Cu2ZnGeTe4 in #82, Li substitutional on Zn (Li_Zn), 1 out of 5
functional: rev-vdW-DF2
remark: doubtful
energy of substitution: -0.50 eV

CoPtNi(11-20) slab in #156, film thickness 6.5 Å
functional: CHGNet 0.3.0 (machine-learned potential)
surface energy σ: 1.47 J/m²

ordered NaBr0.5Cl0.5 in #123
functional: SevenNet-l3i5 (machine-learned potential)
Debye characteristic temperature from elastic data: 236.5 K

Ruddlesden-Popper Ba2SnO4 in #139
functional: GGA-PBEsol
average volume per atom: 16.4 Å³/atom
measured: volume = 16.17 Å³/atom (diffraction)

ordered Sc0.5In0.5N(10-10) slab in #166, film thickness 3.7 Å
functional: PET-OMAD-S (machine-learned potential)
surface energy σ: 1.72 J/m²

ordered YSc0.5AlIn1.5N4 in #35
functional: GGA-PBE
calculated density: 6.172 g/cm^3
average nearest-neighbor distance: 2.218 Å
a: 6.520 Å
lattice parameter b: 9.146 Å
cell parameter along the c axis: 6.617 Å
Sc–neighbour distance averaged over the 6 closest atoms: 2.247 Å

InS in #12, two-dimensional (2D) nanosheet, 2-layer slab
functional: LDA
ionization potential: 6.01 eV

GaInO3 in #148
functional: r2SCAN+D3(BJ)
formation energy: -1.97 eV atom⁻¹

Zr2CN in P4/mmm
functional: r²SCAN
a: 3.287 Å
cell parameter along the c axis: 13.98 Å

Mg4ZnS5 in C2/m, (100) surface, 21.2 Å film
functional: vdW-DF-cx
ionization potential: 4.92 eV

TiSnS4 in #10, two-dimensional (2D) nanosheet, 1 layer thick
functional: PBE+D3(BJ)
electron affinity χ: 6.28 eV

PtSeTe in P3m1, neutral Se-on-Te antisite, 27-atom cell, from the pure elements
functional: GGA-PBE
remark: doubtful: it includes the strain energy of another functional's geometry
formation energy E_f: -0.19 eV